[PBEsol] Mg1 S5 Zn4 (Imm2, orthorhombic): reciprocal of the direction-averaged inverse hole effective mass = 0.409 m_0, Hill-averaged shear modulus G_H = 29.84 GPa, E_Hill = 78.89 GPa, largest normal-mode wavenumber at the simulation cell's Brillouin-zone center = 367.0 cm-1, Poisson's ratio from the Hill-averaged bulk and shear moduli = 0.322, v_L (polycrystal) = 5.518 km s⁻¹
[PW91] In1 N4 Sc2 Y1(100) surface (I-4m2, tetragonal), thickness t = 6.9 Å (remark: doubtful: it includes the strain energy of another functional's geometry): surface energy = 0.97 J/m^2
[HSE06] S4 Sn1 Zr1 (P2/m, monoclinic), two-dimensional (2D) nanosheet, layer count 2: calculated energy gap = 1.00 eV
[PBEsol] Co3 Fe2 Ni3 (Pmmm, orthorhombic), Cu_Ni (site 3 of 3), on 1 of 12 sublattice sites: unit-cell parameter a = 3.472 angstrom, lattice parameter b = 3.474 angstrom, unit-cell parameter c = 7.041 angstrom, mean distance between the dopant and its 12 nearest neighbours = 2.483 angstrom, per-atom volume change ΔV/V_0 = 0.261 %
[r2SCAN] Ga2Al2N2AsP (P2): unit-cell parameter a = 4.983 angstrom, lattice parameter b = 4.986 angstrom, unit-cell parameter c = 5.018 angstrom
[PBE] Ga1 In1 P1 Sb1(11-20) surface (R3m, rhombohedral), thickness t = 8.6 Å: ionisation energy = 4.80 eV
[PBE] Al2 Ni1(001) surface (Immm, orthorhombic), thickness t = 8.0 Å: vacuum work function = 4.15 eV
[r2SCAN] Ag1 Cu6 (C2/m, monoclinic): mean atomic volume = 12.3 Å³/atom
[PET-OMat-S (machine-learned potential)] As1 Ga3 P1 Sb1 (P3m1, trigonal), Se_Sb, on 1 of 4 sublattice sites: substitution energy = -0.75 eV
[PBEsol] Al1 N2 Sc1(110) surface (P4/mmm, tetragonal), thickness t = 8.7 Å: electron affinity χ = 2.42 eV
[PBEsol] Ba3 F2 In2 O5 (I4/mmm, tetragonal): unit-cell parameter a = 4.186 angstrom, unit-cell parameter c = 22.54 angstrom; vs lab value: a = 4.18, c = 22.82 Å (joint powder X-ray and neutron refinement)
[PBE] Al2 Cu1 Ni1(110) surface (P4/mmm, tetragonal), thickness t = 4.1 Å: ⟨d_NN⟩ = 2.486 angstrom, vertical distance between the film's topmost and bottommost nuclei = 2.193 angstrom, shortest interatomic contact = 2.456 angstrom